compound  space group  functional  modulus of elasticity in shear [GPa]  Young's modulus (Y) [GPa]  negative ratio of transverse to axial strain  mass per unit volume [g/cm^3]  bulk modulus B [GPa]  elastic anisotropy (universal index)  lab value
C<sub>4</sub>H<sub>7</sub>K<sub>3</sub>O<sub>12</sub>P<sub>2</sub>  No. 2  r²SCAN+rVV10  7.9  21.0  0.33  2.12  18.3  5.6  -
TaMo2  Cmcm  DFT (r2SCAN)  113  295  0.30  12.6  252  0.29  -
Lu2CoGe2  C2/m  DFT (r2SCAN)  66.0  163  0.24  10  103  0.10  -
YCd3  Fm-3m  DFT (r2SCAN)  26.1  69.1  0.32  7.81  65.6  1.7  -
Al<sub>6</sub>Co<sub>5</sub>Fe  No. 65  DFT (r2SCAN)  146  352  0.20  6.29  197  0.10  -
Ir<sub>4</sub>TaLa<sub>2</sub>Si<sub>3</sub>  No. 115  DFT (r2SCAN)  60.6  163  0.34  11.9  175  0.50  -
C40 TaSi2  P6422  DFT (r2SCAN)  156  371  0.19  9.11  195  0.05  shear modulus 151 GPa (295 K, resonant ultrasound spectroscopy), Young's modulus 359 GPa (295 K, resonant ultrasound spectroscopy), Poisson's ratio 0.1892 (single crystal, resonant ultrasound spectroscopy), density 9.1 g/cm³ (C40), bulk modulus 192.5 GPa (295 K, resonant ultrasound spectroscopy)
V<sub>6</sub>Cu<sub>11</sub>O<sub>26</sub>  No. 2  DFT (r2SCAN)  44.2  112  0.27  4.82  74.4  0.72  density 4.776 g/cm³ (fingerite, from X-ray cell)